Computed values

PET-OMat-S (machine-learned potential) gives AlAu (P-6m2, #187) an atomic volume of 19.0 A^3/atom.
r2SCAN+SOC gives GaNaRb2I4 (P2/m, #10) an atomic volume of 42.4 A^3/atom.
r2SCAN gives Cu2MgSiSe4 (I-42m, #121) an atomic volume of 21.9 A^3/atom. Experimentally, Cu2MgSiSe4 (Pmn21) has a volume of 21.98 Å³/atom (293 K, diffraction).
PBEsol predicts that K2PtS2 (Immm) (+1% biaxial strain in the (010) plane) has an atomic volume of 23.9 A^3/atom. Experimentally, unstrained K2PtS2 (Immm) has a volume of 23.82 Å³/atom (diffraction).